Simulation summary

crystal	space group	case	theory	remark	result	expt.
AlAsO₃	R3̄	-	r2SCAN+rVV10	-	calculated band gap Eg of an isolated single layer 5.19 eV	-
thiospinel CuIr₂S₄	-	-	r2SCAN meta-GGA	-	magnetization M 0.00 Bohr magnetons per atom	-
Ba₂Ca₂Bi₂O	I4/mmm	-	r2SCAN+rVV10	-	V/N 31.0 A^3/atom	-
CaSn(BO₃)₂	R3̄	-	r2SCAN+rVV10	-	hole effective mass in the heaviest direction 8.84 mₑ; vertical energy spacing from the valence band edge to the next band below 0.32 eV; minimum CB to CB+1 separation ΔE_min around the CBM 2.60 eV; smallest energy separation to the next band among states near the valence band maximum 0.03 eV	-
Th₂Ir	P6/mmm	(112̄0) surface	r2SCAN+rVV10	perhaps lowered by a distortion	surface energy per unit area 1.04 J/m^2	-
SrGeO3	Pm-3m	ion: H, by: interstitial	the learned potential PET-MAD (on structures that it relaxed and DFT didn't)	-	activation energy for interstitial hydrogen hopping from a machine-learning force field 0.30 eV; MLIP hydrogen interstitial migration energy for three-dimensional diffusion 0.30 eV	-
HKMG stack (ZrN gate, 2.3 nm HfO₂, 0.7 nm SiO₂ interlayer) with 2 Al at the cap plane, 3 atom(s) missing from the O plane, 4 missing from the contact plane and 3 O present in the second plane	-	-	Tsu-Esaki tunnelling with the PBEsol/HSE06 barrier and PBEsol band mass	-	base-10 logarithm of the gate leakage current density -4.95 A/cm²	-
SrHfS₂	P6₃/mmc	(0001) surface	r2SCAN meta-GGA	-	work function 3.05 eV	-
Zr₃Mo₂Ga₃B	P6₃/mcm	-	r2SCAN meta-GGA	-	formation energy from the elements -0.58 eV/atom	-
ThRu	Cmcm	-	DFT (PBE)	-	formation energy from the elements -0.51 eV/atom	formation enthalpy = -121.8 kJ/mol, or -0.6312 eV/atom (orthorhombic, 298 K)
SrRu₂Ge₂	I4/mmm	-	DFT (PBE)	-	V/N 19.6 A^3/atom	-
H|Ge1Si1|F at −3% strain with 6×10¹² holes per cm²	-	-	r2SCAN meta-GGA	-	Stark shift of Eg 33 meV	-
10^20.12 cm⁻³ Zn-doped GaSb from growth at 695 °C and anion share 0.9	-	-	r2SCAN	in holes, at the solubility limit	doping limit in cm⁻³ (log10) 20.80	-
Th₂N₃H	P3m1	(112̄2) surface	r2SCAN+rVV10	-	surface energy per unit area 1.09 J/m^2	-
AgPbOBr	P4/nmm	-	HSE06+D3	-	calculated minimum direct band gap 1.26 eV; ρ_calc 6.74 g/cm^3; E_hull (compound itself excluded from the hull) 99 meV atom⁻¹	-
CrTh₂N₃	Immm	-	r2SCAN meta-GGA	-	magnetization M 0.00 Bohr magnetons per atom	-
PaIr3B2	P6/mmm	-	r2SCAN meta-GGA	-	ρ_calc 15.84 g/cm^3; E_hull (compound itself excluded from the hull) 535 meV atom⁻¹; cohesive energy of the solid 6.83 eV/atom; Fermi-level density of states 0.54 per eV per atom	-
CdPt3O6	Cmmm	-	r2SCAN meta-GGA	-	magnetization M 0.00 Bohr magnetons per atom	-
TaON	I41md	-	r2SCAN meta-GGA	-	shear elastic modulus 73 GPa; Young's modulus (Y) 198 GPa	-
MnNi₄As₂	P4̄2₁m	-	r2SCAN meta-GGA	-	V/N 13.0 A^3/atom	-
ThAl2	P6/mmm	(10-12) surface	DFT (PBE)	-	surface energy per unit area 1.47 J/m^2	-
La3Zr2N6	I4/mmm	-	r2SCAN meta-GGA	the magnetic order is undecided	magnetization M 0.09 Bohr magnetons per atom	-
ZrIr₅AuAl₃	P4/mmm	(113) surface	r2SCAN meta-GGA	-	surface energy per unit area 2.38 J/m^2	-
RbBF4	F-43m	-	r2SCAN meta-GGA	-	V/N 16.6 A^3/atom	RbBF4 (Pnma): volume = 15.61 Å³/atom (diffraction)